{"formula": "LuAuSn", "sg": "F-43m", "xc": "DFT (PBE)", "density of states within about 0.2 eV of the Fermi energy [states/eV per atom]": 0.078}
{"formula": "Nb2AsP", "sg": "Imm2", "case": "+1.8% shear strain between [100] and [010]", "xc": "DFT (PBE)", "remark": "doubtful", "density of states within about 0.2 eV of the Fermi energy [states/eV per atom]": 0.184}
{"formula": "SnGe₂", "sg": "C2/m", "xc": "DFT (LDA)", "density of states within about 0.2 eV of the Fermi energy [states/eV per atom]": 0.060}
{"formula": "WRuSi", "sg": "P6̄2m", "xc": "revPBE", "remark": "doubtful: the average over energy may be far from the value at the Fermi level itself, and can even change the other way", "density of states within about 0.2 eV of the Fermi energy [states/eV per atom]": 0.945}
{"formula": "cubic Laves phase YFe₂", "case": "-3% isotropic strain within the (111) plane", "xc": "DFT (PBE)", "density of states within about 0.2 eV of the Fermi energy [states/eV per atom]": 0.978, "spin polarization around the Fermi energy [%]": -1.16, "maximum local spin moment [Bohr magnetons]": 1.851, "mean in-plane stress σ∥ (positive = tensile) [GPa]": -6.088, "observed": "unstrained YFe2 (cubic, Fd-3m): ordered moment 1.77 μB (for Fe, from net magnetization and neutron Y moment)"}
{"formula": "CoNiGeSi", "sg": "P4mm", "case": "-3% isotropic strain within the (100) plane", "xc": "DFT (LDA)", "density of states within about 0.2 eV of the Fermi energy [states/eV per atom]": 0.500, "average vF [10⁵ m/s]": 3.318, "strain energy [meV/atom]": 11.11, "mean in-plane stress σ∥ (positive = tensile) [GPa]": -5.344}
{"formula": "LiNd₂AgAs₄", "sg": "P4̄m2", "xc": "DFT (PBE)", "remark": "doubtful", "density of states within about 0.2 eV of the Fermi energy [states/eV per atom]": 0.618, "spin polarization around the Fermi energy [%]": 64.22}
{"formula": "zinc-blende tantalum carbide", "xc": "r²SCAN+D3(BJ)-ATM", "density of states within about 0.2 eV of the Fermi energy [states/eV per atom]": 0.319, "average vF [10⁵ m/s]": 7.601, "Hill-averaged shear modulus GH [GPa]": 91.04, "VRH Young's modulus [GPa]": 242.5, "energy difference ΔE vs. the rock salt (B1) structure [meV/atom]": 514.4, "observed": "TaC (B1, Fm-3m): shear modulus 220 GPa (300 K); TaC (Fm-3m): Young's modulus 560 GPa"}
{"formula": "Ni₄Ag₃In₃", "sg": "P2/m", "case": "(100) biaxial strain, ε∥ = +2.25%, ε⊥ = 0", "xc": "DFT (PBE)", "density of states within about 0.2 eV of the Fermi energy [states/eV per atom]": 0.639, "strain energy [meV/atom]": 10.68, "mean in-plane stress σ∥ (positive = tensile) [GPa]": 4.184}
{"formula": "ZrMoN2", "sg": "P-6m2", "case": "at 5 GPa", "xc": "DFT (PBEsol)", "density of states within about 0.2 eV of the Fermi energy [states/eV per atom]": 0.532, "average vF [10⁵ m/s]": 2.702}
{"formula": "SnCuO₂", "sg": "P4mm", "xc": "DFT (r2SCAN)", "density of states within about 0.2 eV of the Fermi energy [states/eV per atom]": 0.354, "average vF [10⁵ m/s]": 3.896}
{"formula": "RuNiAl₂", "sg": "P4/mmm", "case": "-1.5% strain applied along the [100] axis", "xc": "revPBE", "density of states within about 0.2 eV of the Fermi energy [states/eV per atom]": 0.349, "average vF [10⁵ m/s]": 5.317}
{"formula": "AuZn", "sg": "R3̄m", "xc": "PBE+D4", "density of states within about 0.2 eV of the Fermi energy [states/eV per atom]": 0.303, "average vF [10⁵ m/s]": 10.86}
{"formula": "ordered Ta₁.₅Nb₁.₅Pb", "sg": "R32", "xc": "WC", "density of states within about 0.2 eV of the Fermi energy [states/eV per atom]": 1.136}
{"formula": "TaSi3C4", "sg": "P3m1", "xc": "GFN1-xTB (tight binding)", "density of states within about 0.2 eV of the Fermi energy [states/eV per atom]": 0.355}
{"formula": "tantalum monoboride", "sg": "Fm3̄m", "xc": "DFT (PBE)", "density of states within about 0.2 eV of the Fermi energy [states/eV per atom]": 0.190, "average vF [10⁵ m/s]": 6.175}
{"formula": "CaCu5-type GdCo₅", "case": "-4.5% strain along [0001], no Poisson relaxation", "xc": "LAK", "density of states within about 0.2 eV of the Fermi energy [states/eV per atom]": 1.137, "spin polarization around the Fermi energy [%]": -71.13, "maximum local spin moment [Bohr magnetons]": 6.518}
{"formula": "ferric oxide", "sg": "R3̄c", "xc": "DFT (PBEsol)", "remark": "doubtful: the average over energy may be far from the value at the Fermi level itself, and can even change the other way", "density of states within about 0.2 eV of the Fermi energy [states/eV per atom]": 0.791}
{"formula": "Li₂NbOsO₆", "sg": "R3", "case": "-0.8% isotropic strain within the (0001) plane", "xc": "DFT (PBEsol)", "density of states within about 0.2 eV of the Fermi energy [states/eV per atom]": 0.546, "spin polarization around the Fermi energy [%]": 25.46, "maximum local spin moment [Bohr magnetons]": 0.589}
{"formula": "NiTe", "sg": "P63/mmc", "case": "on the lattice of TiTe", "xc": "DFT (PBE)", "remark": "doubtful", "density of states within about 0.2 eV of the Fermi energy [states/eV per atom]": 1.041, "average vF [10⁵ m/s]": 3.433}
{"formula": "Cu₂NI", "sg": "P4̄m2", "xc": "optB88-vdW", "density of states within about 0.2 eV of the Fermi energy [states/eV per atom]": 0.709, "average vF [10⁵ m/s]": 3.065}
{"formula": "Ta₂NbGe₆", "sg": "C222", "case": "+2% isotropic strain within the (010) plane", "xc": "WC", "density of states within about 0.2 eV of the Fermi energy [states/eV per atom]": 0.394}
{"formula": "PbCuO₂", "sg": "P4/nmm", "case": "(001) biaxial strain, ε∥ = +1.6%, ε⊥ = 0", "xc": "rev-vdW-DF2", "density of states within about 0.2 eV of the Fermi energy [states/eV per atom]": 0.266, "strain energy [meV/atom]": 5.496, "mean in-plane stress σ∥ (positive = tensile) [GPa]": 3.646}
{"formula": "Mg₂Ni₃P", "sg": "R3̄m", "case": "+0.5% strain applied along the [0001] axis", "xc": "DFT (PBEsol)", "density of states within about 0.2 eV of the Fermi energy [states/eV per atom]": 0.502, "strain energy [meV/atom]": 0.238, "uniaxial stress σ (positive in tension) [GPa]": 1.275}
{"formula": "La₂Pd₃IrGe₄", "sg": "P4mm", "xc": "DFT (PBE)", "density of states within about 0.2 eV of the Fermi energy [states/eV per atom]": 0.591}
{"formula": "Co₆Cu", "sg": "R3̄m", "case": "+2% isotropic strain within the (0001) plane", "xc": "DFT (LDA)", "density of states within about 0.2 eV of the Fermi energy [states/eV per atom]": 1.080, "spin polarization around the Fermi energy [%]": -67.22, "maximum local spin moment [Bohr magnetons]": 1.566}
{"formula": "NiPt", "sg": "P6̄m2", "xc": "DFT (r2SCAN)", "density of states within about 0.2 eV of the Fermi energy [states/eV per atom]": 1.152, "average vF [10⁵ m/s]": 3.029, "spin polarization around the Fermi energy [%]": -69.80, "maximum local spin moment [Bohr magnetons]": 0.902, "observed": "Ni0.5Pt0.5 (alloy, Fm-3m): ordered moment 0.28 μB (for Ni, magnetic diffuse neutron scattering)"}
{"formula": "CsYAl8", "sg": "C2/m", "xc": "DFT (r2SCAN)", "density of states within about 0.2 eV of the Fermi energy [states/eV per atom]": 0.212}
{"formula": "ordered Hf₁.₅Ti₀.₅AlC", "sg": "P3m1", "xc": "vdW-DF-C09", "density of states within about 0.2 eV of the Fermi energy [states/eV per atom]": 0.322}
{"formula": "Ni2GeSi", "sg": "P4/mmm", "xc": "DFT (PBE)", "density of states within about 0.2 eV of the Fermi energy [states/eV per atom]": 0.560, "average vF [10⁵ m/s]": 5.120}
{"formula": "NiRu", "sg": "P4/mmm", "xc": "DFT (PBE)", "density of states within about 0.2 eV of the Fermi energy [states/eV per atom]": 1.395, "average vF [10⁵ m/s]": 3.719}
{"formula": "MoGaAs", "sg": "I4mm", "case": "+1.6% isotropic strain within the (110) plane", "xc": "DFT (PBEsol)", "density of states within about 0.2 eV of the Fermi energy [states/eV per atom]": 0.245, "average vF [10⁵ m/s]": 3.593, "strain energy [meV/atom]": 8.815, "mean in-plane stress σ∥ (positive = tensile) [GPa]": 5.635}